DFT results

At the HSE06 level, La6Bi3PS2 (C2/m) shows a density of states within about 0.4 eV of the Fermi level of 0.315 states/eV per atom. At the HSE06+D3(BJ) level, I (iodine) (I4/mmm) (external pressure of 6 GPa) shows a density of states within about 0.2 eV of the Fermi level of 0.338 states/eV per atom and a mean Fermi velocity of 17.09 10⁵ m/s. At the rVV10 level, C20H8N2S4 (P2_1) (external pressure of 1.5 GPa) shows a volume of 11 Å³ per atom. Experimentally, C20H8N2S4 (P21) at ambient pressure has a volume of 12.16 Å³/atom (298 K, diffraction). According to HSE06, intermetallic TiIr2Ga (I4/mmm) has a lowest optical phonon at the zone centre (negative if imaginary) of 119.2 cm⁻¹. At the PBEsol level, V2MnPd9 (P4/mmm) shows a transverse speed of sound in a polycrystal of 2.907 km/s and an elastic Debye temperature of 399.7 K. According to PBEsol, intermetallic CoPt6Al (P4/mmm) has a density of states within about 0.4 eV of the Fermi level of 1.006 states/eV per atom and a largest spin moment on one atom of 2.043 μB. According to r2SCAN, Ru6Cd5P (Immm) has a longest distance from Cd to its first shell of neighbours of 3.356 Å. At the r2SCAN level, Cd2Mg5S4Se3 (R3m) shows a formation energy of -1.3 eV per atom. According to BLYP, SrIrO3 (strontium iridium oxide) (Imma) (remark: doubtful: it includes the strain energy of another functional's geometry) has a formation energy of -1.9 eV per atom. According to HSE06, Hf6TlGaN (hafnium thallium gallium nitride) (F-43m) has a density of states within about 0.2 eV of the Fermi level of 0.579 states/eV per atom. At the HSE06 level, Ag5F4I (I4/m) (on the lattice of Ag5F4Br) shows a calculated smallest direct gap of 2.053 eV and a median energy of the optical transitions of 6.789 eV. According to PBEsol, FeZn6 (Fm-3m) has a bulk modulus of 109 GPa. According to r2SCAN, intermetallic TaNi7 (C2/m) has a density of states within about 0.2 eV of the Fermi level of 0.955 states/eV per atom, a spin polarisation near the Fermi level of -52.50 % and a largest spin moment on one atom of 0.677 μB. According to mBEEF, Sc2AuAl (P4/mmm) has a volume of 19 Å³ per atom. At the MACE-MPA-0 (machine-learned potential) level, Y2CoPd3 (R-3m) shows a formation energy of -0.6 eV per atom. According to PET-MAD-S 1.6 (machine-learned potential), intermetallic CsNaMgPb (Ama2) (remark: without LO-TO splitting) has a highest zone-center phonon frequency of 290 cm⁻¹.